Calculated properties

When EuS (Fm-3m) is measured, the volume is 26.58 Å³/atom (diffraction) and the Curie-Weiss temperature is 19 K (NaCl type).
Task: estimate the HSE06 result for rocksalt europium sulfide.
Answer: volume in HSE06 26.65 Å³ per atom, coupling of the nearest spins in HSE06 (positive if ferromagnetic) 0.870 meV, sum of one spin's couplings in HSE06 10.4 meV and Curie-Weiss temperature in HSE06 52 K